Mn3Pd (space group Imm2) by WC (remark: doubtful: it includes the strain energy of another functional's geometry) => formation energy 0.16 eV per atom
Sc8Ge4N (space group R-3m), at 5 GPa by mTASK => computed band gap 0.00 eV
Cu7Pb (space group Fm-3m) by SevenNet-0 (machine-learned potential) => volume 14.0 Å³ per atom
CoNi3Ge2 (space group P3m1) by PET-OMat-S (machine-learned potential) => bulk modulus 180 GPa
Pd4Sn2BiSb (space group F222) by GGA-PBEsol => computed band gap 0.00 eV
C6H3Cl2NO2 (space group P2_1/m), at 6 GPa by r2SCAN+D3(BJ) => volume 10.0 Å³ per atom [observed: C6H3Cl2NO2 (P21/m) at ambient pressure: volume 13.26 Å³/atom (293 K, diffraction)]
C4H12AuN2O6 (space group C2/c) by HSE06+D3(BJ) => density of states within about 0.4 eV of the Fermi level 0.110 states/eV per atom
Pb2CuWO6 (space group C2/m) by MS2 => largest spin moment on one atom 0.726 μB
TaIr2 (space group Cmmm), -4.5% uniaxial strain along [100], other dimensions held by vdW-DF2 => density of states within about 0.2 eV of the Fermi level 0.505 states/eV per atom
WMo2Ni (space group R-3m) by r²SCAN => formation energy 0.39 eV per atom
Cs3H2F (space group P-3m1) by r2SCAN+D3(BJ) => computed smallest direct gap 3.310 eV
Y3Ni2MnAl3 (space group P-62m), spins up-up-down by r²SCAN => net magnetic moment 0.13 μB per atom